{"formula": "WSbCl", "sg": "P-6m2, hexagonal", "xc": "rSCAN", "N(E) within ~0.2 eV of EF [states/eV per atom]": 0.622}
{"formula": "Zn4ZrSrSb4", "sg": "P2/m, monoclinic", "case": "under biaxial strain of +3% in the (001) plane", "xc": "PBEsol+SOC", "N(E) within ~0.2 eV of EF [states/eV per atom]": 0.520}
{"formula": "PtNi", "sg": "P-6m2, hexagonal", "xc": "LDA", "N(E) within ~0.2 eV of EF [states/eV per atom]": 1.733, "average Fermi velocity [10⁵ m/s]": 2.441, "spin polarization around the Fermi energy [%]": -74.45, "largest local spin magnetic moment μ_spin [Bohr magnetons]": 0.822, "experiment": "Ni0.5Pt0.5 (alloy, Fm-3m): ordered moment 0.28 μB (for Ni, magnetic diffuse neutron scattering)"}
{"formula": "Ge2YGaTe5", "sg": "R3m, rhombohedral", "xc": "LDA", "N(E) within ~0.2 eV of EF [states/eV per atom]": 0.359}
{"formula": "TaVS5", "sg": "I4mm", "xc": "PBE", "N(E) within ~0.2 eV of EF [states/eV per atom]": 0.571}
{"formula": "Ru2SrBaO6", "sg": "Amm2, orthorhombic", "case": "under biaxial strain of -0.5% in the (010) plane", "xc": "LDA", "N(E) within ~0.2 eV of EF [states/eV per atom]": 0.580}
{"formula": "β-PtTi", "xc": "optB88-vdW", "N(E) within ~0.2 eV of EF [states/eV per atom]": 1.486, "average Fermi velocity [10⁵ m/s]": 3.742, "stiffness matrix element C11 [GPa]": 177.3, "stiffness matrix element C12 [GPa]": 208.6}
{"formula": "Tc2ThSi2", "sg": "I4/mmm, tetragonal", "xc": "PBEsol", "N(E) within ~0.2 eV of EF [states/eV per atom]": 0.967}
{"formula": "hcp Hf", "sg": "P63/mmc, hexagonal", "xc": "PBE", "N(E) within ~0.2 eV of EF [states/eV per atom]": 0.803, "average Fermi velocity [10⁵ m/s]": 3.900}
{"formula": "CrMo2TiB4", "sg": "Amm2, orthorhombic", "case": "under biaxial strain of +2% in the (100) plane", "xc": "r²SCAN", "N(E) within ~0.2 eV of EF [states/eV per atom]": 0.373, "spin polarization around the Fermi energy [%]": 45.24, "largest local spin magnetic moment μ_spin [Bohr magnetons]": 2.155}
{"formula": "Ga2SbCl", "sg": "P-6m2", "case": "at 2 GPa", "xc": "LDA", "N(E) within ~0.2 eV of EF [states/eV per atom]": 0.289}
{"formula": "TaHfSiO6", "sg": "Imm2, orthorhombic", "xc": "PBEsol", "N(E) within ~0.2 eV of EF [states/eV per atom]": 0.115}